{"formula": "LaSF", "sg": "P-6m2", "xc": "vdW-DF-cx", "calculated band gap [eV]": 1.6, "expt.": "LaSF (P4/nmm): band gap 2.71 eV (powder, diffuse reflectance)"}
{"formula": "monoclinic NiAu2Sn4", "sg": "C2/m, #12", "case": "(001)-oriented surface, 17.3 Å film", "xc": "HSE", "calculated band gap [eV]": 0.0}
{"formula": "IrBiP", "sg": "P21/c", "case": "(110) surface, 8.6 Å film", "xc": "HSE12s", "calculated band gap [eV]": 0.0}
{"formula": "SrCaPtAu", "case": "(110) thin film, about 8 Å thick, with Ag for the outermost Au", "xc": "HSE", "calculated band gap [eV]": 0.0}
{"formula": "hexagonal Al3PAs2", "sg": "P6_3mc, #186", "case": "(10-10)-oriented surface, 3.4 Å film", "xc": "GGA-PBEsol", "calculated band gap [eV]": 2.4}
{"formula": "monoclinic Y2Ag2SeSTe2", "sg": "Cm, #8", "xc": "GGA-PBEsol", "calculated band gap [eV]": 1.5}
{"formula": "hexagonal Nb3Se4", "sg": "P6_3/m, #176", "case": "(0001)-oriented surface, 6.9 Å film", "xc": "GGA-PBEsol", "calculated band gap [eV]": 0.0, "expt.": "bulk Nb3Se4 (P63/m): band gap 0 eV (a metal, no gap)"}
{"formula": "hexagonal close-packed Ba", "case": "(10-10)-oriented surface, 3.8 Å film", "xc": "HSE03", "calculated band gap [eV]": 0.0, "expt.": "bulk Ba (Im-3m): band gap 0 eV (a metal, no gap)"}
{"formula": "perovskite ScCrO3", "xc": "r²SCAN", "remark": "not the ground state", "calculated band gap [eV]": 2.3}
{"formula": "Y3PSe2", "sg": "P-3m1", "xc": "HSE", "calculated band gap [eV]": 0.0}
{"formula": "tetragonal Ti3MoCo2", "sg": "P4/mmm, #123", "xc": "AM05", "calculated band gap [eV]": 0.0}
{"formula": "cubic AgBC4N4", "sg": "P-43m, #215", "xc": "r²SCAN", "calculated band gap [eV]": 4.5}
{"formula": "rhombohedral Ta6Nb6PdPt3", "sg": "R3, #146", "xc": "mBEEF", "calculated band gap [eV]": 0.0}
{"formula": "Y2ZnIn", "case": "(110) film, about 8 Å thick", "xc": "HSE", "calculated band gap [eV]": 0.0}
{"formula": "tetragonal Ca2ZnN2", "sg": "I4/mmm, #139", "xc": "HSE06@PBE", "calculated band gap [eV]": 1.8, "expt.": "band gap 1.6 eV (crystalline Ca2ZnN2, powder)"}
{"formula": "orthorhombic MgHg2SSe2", "sg": "Cmc2_1, #36", "case": "(110)-oriented surface, 12.6 Å film", "xc": "HSE", "calculated band gap [eV]": 1.9}